Simulation summary

DFT-LDA gives an isolated sheet of SSe<sub>3</sub>Zr<sub>2</sub> (on the lattice of Mo2SSe3) (remark: doubtful) a density of states within about 0.2 eV of the Fermi energy of 0.557 states/eV per atom.
PBE+D3 predicts that BiS<sub>6</sub>Sb<sub>3</sub> (R3m) has a conduction-band effective mass of 0.19 mₑ.
rev-vdW-DF2 gives B6N5P (R32) (at 4 GPa) an a of 4.554 angstrom, a cell length c of 18.84 angstrom, a ρ of 2.442 g/cm^3, a mean nearest-neighbor separation of 1.495 angstrom, a shortest bond length from B to its first coordination sphere of 1.419 angstrom and a longest center-to-vertex distance in the B coordination polyhedron of 1.520 angstrom.
MACE-MPA-0 (machine-learned potential) predicts that Al<sub>2</sub>CFe<sub>6</sub> (P4/mmm) has a Hill shear modulus of 92.84 GPa, an E<sub>VRH</sub> of 241.2 GPa, a C<sub>11</sub> of 343.2 GPa, a C<sub>12</sub> of 93.18 GPa, a C<sub>13</sub> of 176.2 GPa and a C<sub>33</sub> of 230.2 GPa.
r²SCAN gives fluorite CaF<sub>2</sub> (-1.5% uniaxial strain along [110]) (remark: without LO-TO splitting) a highest Γ-point phonon frequency of 335 cm^-1. Experimentally, unstrained CaF2 (fluorite, Fm-3m) has a highest zone-centre phonon of 323 cm⁻¹ (single crystal, 300 K, Raman spectroscopy).
GGA-PBE predicts that CsCl-type AgLa (Pm-3m) has a density of states within about 0.2 eV of the Fermi energy of 1.083 states/eV per atom, an average Fermi velocity of 4.472 10⁵ m/s, a Hill shear modulus of 12.62 GPa, an E<sub>VRH</sub> of 34.94 GPa, a C<sub>11</sub> of 57.64 GPa and a C<sub>12</sub> of 47.06 GPa. Measurements on it find a C11 of 60.3 GPa (270 K, elastic constant measurement) and a C12 of 43.2 GPa (270 K, elastic constant measurement).
GGA-PBEsol predicts that an isolated sheet of GaInSeTe (+2.4% biaxial strain in its plane) has a conduction-band effective mass of 0.17 mₑ.
r²SCAN gives Ta2Nb4CN2 (C2) (+1% uniaxial strain along [001]) a density of states within about 0.2 eV of the Fermi energy of 0.306 states/eV per atom, an elastic strain energy of 1.545 meV atom⁻¹ and a uniaxial stress (+ tensile, − compressive) of 3.689 GPa.
GGA-PBE predicts that In2GaSe3 (Immm) has an average volume per atom of 24.6 Å³ per atom.
DFT-LDA predicts that AlBGaN<sub>3</sub> (P3m1) has a calculated min. direct gap of 3.392 eV.
GGA-PBEsol gives GeSi (Cm) (-3% biaxial strain in the (010) plane, other dimensions held) a mean nearest-neighbor separation of 2.342 angstrom, a shortest bond length from Si to its first coordination sphere of 2.310 angstrom and a longest center-to-vertex distance in the Si coordination polyhedron of 2.372 angstrom.
PET-OMat-S (machine-learned potential) predicts that AgCl<sub>6</sub>CrCs<sub>2</sub> (P-3m1) has an enthalpy of formation of -1.57 eV atom⁻¹.
r²SCAN gives HfAg3 (P63/mmc) a ρ of 11.30 g/cm^3, a mean nearest-neighbor separation of 2.926 angstrom, an a of 6.009 angstrom, a cell length c of 9.435 angstrom and an Ag-site bond length averaged over the 12 nearest neighbours of 2.966 angstrom.
WC gives Ba2ZrSnO6 (Fm-3m) (on the lattice of Ba2TiSnO6) a harmonic mean of the directional hole effective masses of 1.132 mₑ.
MS2 predicts that InPd<sub>2</sub>Sb (Pmn2<sub>1</sub>) (remark: doubtful: it includes the strain energy of another functional's geometry) has an enthalpy of formation of -0.53 eV atom⁻¹.
LDA (VWN) predicts that CoCu<sub>2</sub>Ti (P4mm) (at 6 GPa) has a DOS at the Fermi level of 0.452 states/eV per atom.
GGA-PBEsol gives Al<sub>2</sub>As<sub>3</sub>Ga (P3m1) (-1.2% biaxial strain in the (0001) plane) an average volume per atom of 22.6 Å³ per atom.
GGA-PBEsol predicts that LaO<sub>7</sub>ScSi<sub>2</sub> (C2) (on the lattice of LaLuSi2O7) (remark: doubtful) has a harmonic mean of the directional hole effective masses of 2.105 mₑ.
vdW-DF gives Ge<sub>2</sub>Sc<sub>2</sub>Te<sub>5</sub> (P-3m1) (-3.6% uniaxial strain along [0001]) a calculated bandgap of 0.55 eV.
DFT-LDA predicts that an isolated sheet of CrSiTe<sub>3</sub> (+3% biaxial strain in its plane) has a largest single-site spin moment (m<sub>max</sub>) of 3.589 μ_B.
MACE-MPA-0 (machine-learned potential) gives Mo<sub>2</sub>NbTa (Cmm2) a K<sub>0</sub> of 260 GPa.
GGA-PBE gives AuIn (P4/mmm) (+1% uniaxial strain along [001]) a lowest q = 0 optical phonon frequency ν<sub>opt</sub> (minus sign if imaginary) of 50.91 cm^-1.
SevenNet-0 (machine-learned potential) predicts that BeCa<sub>2</sub>F<sub>6</sub> (Immm) has an enthalpy of formation of -3.33 eV atom⁻¹.
PBE+U gives Mn7Rh2AgO12 (C2) a net magnetization of 1.46 μ_B/atom.